Computed values

Q: What does r2SCANh give for tetragonal CClSb (space group I4mm) (pressurized to 1.5 GPa)?
A: The computed smallest direct gap is 2.756 eV.

Task: estimate the DFT-PBEsol result for cubic MgYCu4 (space group F-43m).
Answer: Poisson's ratio (Hill average) 0.295, longitudinal speed of sound in a polycrystal 5.025 km/s, transverse speed of sound in a polycrystal 2.709 km/s and elastic Debye temperature 364.3 K

Task: estimate the DFT-r2SCAN result for hexagonal Cu6In2SnSb (space group P-6m2).
Answer: formation energy 0.09 eV per atom

Task: estimate the DFT-r2SCAN result for trigonal CdZn5O6 (space group P3m1).
Answer: volume 12.6 Å³ per atom

Q: What does DFT-r2SCAN give for tetragonal VNi3Se4 (space group P-42m) (-1% biaxial strain parallel to (001))?
A: The volume is 18.9 Å³ per atom.

Q: What does DFT-r2SCAN give for orthorhombic WMoRuCo (space group Pmm2)?
A: The density is 13.19 g/cm³, the mean distance to the nearest neighbour is 2.643 Å, the lattice constant a is 2.741 Å, the lattice constant b is 4.343 Å, the lattice constant c is 4.652 Å and the mean distance from the Co site to its 12 nearest neighbours is 2.691 Å.

Q: What does r2SCAN+rVV10 give for PbMgSe2 (space group Pmmn)?
A: The reflectance at 589 nm is 33.60 %, the refractive index at 193 nm is 1.594 and the extinction coefficient at 193 nm is 1.569.

Q: What does rev-vdW-DF2 give for trigonal Zr2TiS4Se2 (space group P3m1) (ε_[11-20] = +2%, uniaxial)?
A: The volume is 22.4 Å³ per atom.

Q: What does rev-vdW-DF2 give for Al3B5N8 (space group P-6m2)?
A: The volume is 11.3 Å³ per atom.

Task: estimate the DFT (LDA) result for SnMoSe4 (space group Cm) (at 2 GPa).
Answer: volume 20.9 Å³ per atom

Q: What does DFT-PBEsol give for ramsdellite-type titanium dioxide (ε_[010] = +3%, uniaxial)?
A: The mean electron effective mass is 2.54 electron masses.
In the lab, unstrained TiO2 (anatase, I41/amd) shows an electron mass of 1 m_e (approximate).

Q: What does DFT-r2SCAN give for tetragonal IrPt (space group I4_1/amd) (at the lattice parameters of IrCo)?
A: The computed band gap is 0.00 eV.

Task: estimate the DFT-r2SCAN result for MoNi7 (space group P-6m2).
Answer: density of states within about 0.2 eV of the Fermi level 1.091 states/eV per atom

Task: estimate the PET-OMat-S (machine-learned potential) result for tetragonal PdPt4Ni3 (space group I4/mmm).
Answer: bulk modulus 208 GPa

Task: estimate the PBEsol+D3(BJ) result for triclinic C22H15I2O6P (space group P1) (remark: doubtful).
Answer: mean electron effective mass 4.66 electron masses

Task: estimate the DFT-r2SCAN result for dolomite CaMgC2O6 (remark: doubtful).
Answer: hole mass (harmonic mean over directions) 4.093 m_e

Q: What does WC give for monoclinic nickel pyrovanadate (space group C2/c) (remark: not the ground state)?
A: The net magnetic moment is 0.36 μB per atom.

Task: estimate the DFT-PBEsol result for rhombohedral ZnInAsSe (space group R3m) (remark: without LO-TO splitting).
Answer: highest zone-center phonon frequency 231 cm⁻¹

Q: What does N12 give for orthorhombic ScNiAl2 (space group Cmcm) (under uniaxial strain of +3.6% in the [100] direction, other dimensions fixed)?
A: The reflectance at 589 nm is 54.65 %, the refractive index at 589 nm is 2.879, the extinction coefficient at 589 nm is 3.216, the refractive index at 193 nm is 0.978 and the extinction coefficient at 193 nm is 2.383.

Q: What does DFT-PBEsol give for tetragonal Ti5Te4 (space group I4/m) (+1.6% biaxial strain parallel to (100))?
A: The density of states within about 0.2 eV of the Fermi level is 0.753 states/eV per atom, the energy relative to the unstrained cell is 3.242 meV/atom and the mean in-plane stress, positive in tension is 1.671 GPa.

Task: estimate the DFT-r2SCAN result for monoclinic CaSb4 (space group P2_1/c) (remark: doubtful).
Answer: hole mass (harmonic mean over directions) 0.491 m_e

Task: estimate the DFT-r2SCAN result for BaScCoO6 (space group P312).
Answer: net magnetic moment 0.44 μB per atom

Q: What does DFT-r2SCAN give for orthorhombic YCuAlGa (space group Cmc2_1)?
A: The elastic Debye temperature is 390.6 K.

Q: What does DFT-PBEsol give for tetragonal Ba2CuFeO3S (space group P4/nmm) (-1.2% biaxial strain parallel to (100))?
A: The density of states within about 0.4 eV of the Fermi level is 0.375 states/eV per atom, the spin polarisation near the Fermi level is -65.53 %, the largest spin moment on one atom is 3.539 μB, the energy relative to the unstrained cell is 2.236 meV/atom and the mean in-plane stress, positive in tension is -1.801 GPa.

Task: estimate the DFT-PBEsol result for RuBi2 (space group Fm-3m).
Answer: density of states within about 0.2 eV of the Fermi level 0.692 states/eV per atom, mean Fermi velocity 5.610 10⁵ m/s and energy relative to the C2/m structure 96.42 meV/atom

Q: What does TASK give for tetragonal yttrium disulfide (space group P4_2/mnm)?
A: The reflectance at 589 nm is 6.186 %, the refractive index at 589 nm is 0.922, the extinction coefficient at 589 nm is 0.487, the refractive index at 193 nm is 1.820 and the extinction coefficient at 193 nm is 1.079.

Q: What does r2SCAN+D3(BJ) give for Nb3VSe8 (space group P-6m2)?
A: The formation energy is -0.95 eV per atom.

Q: What does DFT-r2SCAN give for monoclinic KInAs (space group C2/m) (at the lattice parameters of RbInAs)?
A: The computed smallest direct gap is 0.755 eV.

Task: estimate the BEEF-vdW result for tetragonal LiNbPt2 (space group P4/mmm) (-1% biaxial strain parallel to (001)) (remark: doubtful).
Answer: mean Fermi velocity 5.250 10⁵ m/s and energy relative to the unstrained cell 1.660 meV/atom

Q: What does rev-vdW-DF2 give for Zr2SOH2Br2 (space group Pm)?
A: The bulk modulus is 44 GPa.

Q: What does DFT-HSE06 give for CO2 (space group P6222)?
A: The volume is 7.9 Å³ per atom.
Experiment gives CO2 (Pa-3) a volume of 14.82 Å³/atom (150 K, diffraction).

Q: What does DFT-PBEsol give for monoclinic CoNiGe2 (space group P2_1/m)?
A: The volume is 12.5 Å³ per atom.